Computed values

| compound | space group | system | functional | remark | E$_{form}$ [eV atom⁻¹] | observed |
|---|---|---|---|---|---|---|
| Rh2VSn | I4/mmm | - | HSE06+D3 | - | -0.84 | - |
| zinc-blende BAs | - | - | PBE0 | - | -0.11 | - |
| trigonal Zn$_3$In$_2$S$_6$ | P3m1 | - | B3LYP | - | -0.79 | - |
| LiBO2 | P21/c | on the r2SCAN structure | RPA | - | -2.59 | formation enthalpy -1032.2 kJ/mol (298.15 K) |
| tetragonal LaCuOTe | P4/nmm | - | r²SCAN0 | - | -2.25 | - |
| distorted inverse spinel LiCuVO$_4$ | - | - | r2SCAN | - | -2.03 | - |
| B2 IrAl | Pm-3m | - | PBEsol | - | -0.93 | formation enthalpy -185 kJ/mol (give or take 0.018, by direct synthesis calorimetry) |
| orthorhombic CsPbBr$_3$ | - | - | LAK | it relaxed far from the starting structure | -1.52 | - |
| tetragonal PdPb$_2$ | I4/mcm | - | PBE0 | - | -0.31 | - |
| scheelite-type EuWO$_4$ | - | - | PBE+U | - | -2.77 | - |
| stannite-type Cu$_2$ZnSnSe$_4$ | - | - | vdW-DF3-opt2 | - | -0.36 | Cu2ZnSnSe4 (I-4): formation enthalpy -392 kJ/mol (calorimetry of direct synthesis from the elements) |
| orthorhombic IrSe$_2$ | Pnma | - | BEEF-vdW | - | -0.29 | - |
| olivine-type BeAl$_2$O$_4$ | - | - | r²SCAN+rVV10 | - | -3.29 | formation enthalpy -2301 kJ/mol (298 K, Kubaschewski's thermochemical tables) |
| Ti$_2$GeC MAX phase | P6$_3$/mmc | - | HSEsol | - | -0.96 | - |
| hexagonal perovskite Ba$_5$Ta$_4$O$_{15}$ | - | - | revTPSS | - | -3.06 | - |
| B2 YIr | Pm-3m | - | HSE06, corrected for spin-orbit coupling | - | -0.87 | formation enthalpy -132 kJ/mol (powder, direct synthesis calorimetry at 1473 K) |